Simulation summary

compound, space group, case, theory, remark, result, measured
Ce2H2STe, "P-3m1, no. 164", -, DFT-LDA, -, density of states within about 0.2 eV of the Fermi level 2.291 states/eV per atom; spin polarisation near the Fermi level 82.08 %; largest spin moment on one atom 0.838 μB, -
LaIrPdSb2, P4/nmm, -, DFT (r2SCAN), -, volume 22.4 Å³/atom, -
Au3Cu3Ga2, Pmmm, -, DFT (PBEsol), -, density of states within about 0.2 eV of the Fermi level 0.289 states/eV per atom; shear modulus (Hill average) 23.95 GPa; Young's modulus (Hill average) 68.26 GPa; Poisson's ratio (Hill average) 0.425; longitudinal speed of sound in a polycrystal 3.722 km/s; transverse speed of sound in a polycrystal 1.345 km/s, -
Mn-Ru-Co compound MnRu2Co, "I4/mmm, no. 139", in the MnFe2Co lattice, DFT (PBEsol), doubtful, mean distance to the nearest neighbour 2.454 Å; mean distance from the Ru site to its 12 nearest neighbours 2.461 Å, -
Ge2SSn2Te3, "P4mm, no. 99", -, LAK, -, median energy of the optical transitions 1.689 eV, -
NiAs-type IrSn, -, at p = 3 GPa, DFT-LDA, -, volume 18.7 Å³/atom, IrSn (P63/mmc) at ambient pressure: volume 19.05 Å³/atom (diffraction)
lithium magnesium tin telluride (Li2MgSnTe4), "I-4, no. 82", -, hybrid DFT (HSE06), -, calculated band gap 2.04 eV, -
BaHfO6P2, "R-3, no. 148", -, DFT (r2SCAN), -, volume 14.9 Å³/atom, -